Simulation summary

Task: estimate the RPBE result for BaSnS2 (space group P21/c) (remark: it relaxed far from the starting structure).
Answer: volume 32.8 Å³/atom
When BaSnS2 (P21/c) is measured, the volume is 28.57 Å³/atom (diffraction).

Task: estimate the B3LYP result for Ba<sub>2</sub>RbP<sub>5</sub>O<sub>15</sub> (space group No. 7).
Answer: volume 15.9 Å³/atom
Experiment gives it a volume of 14.94 Å³/atom (173 K, diffraction).

Q: What does LAK give for NiLuSi<sub>3</sub> (space group No. 65)?
A: The volume is 15.9 Å³/atom.

Q: What does AM05 give for Mn2ZnAs2 (space group P-3m1)?
A: The volume is 16.7 Å³/atom.
In experiments on it, the volume is 19.13 Å³/atom (diffraction).

Task: estimate the PBE0 result for NaCl-type calcium selenide.
Answer: volume 26.3 Å³/atom

Task: estimate the BEEF-vdW result for Mn5Si3-type Y<sub>5</sub>Si<sub>3</sub>.
Answer: volume 24.5 Å³/atom

Q: What does LAK give for LiBH4 (space group Pnma)?
A: The volume is 8.6 Å³/atom.

Task: estimate the r²SCAN, at 300 K with vibrations result for LiH (space group Fm-3m).
Answer: volume 8.7 Å³/atom
In experiments on it, the volume is 8.16 Å³/atom (diffraction).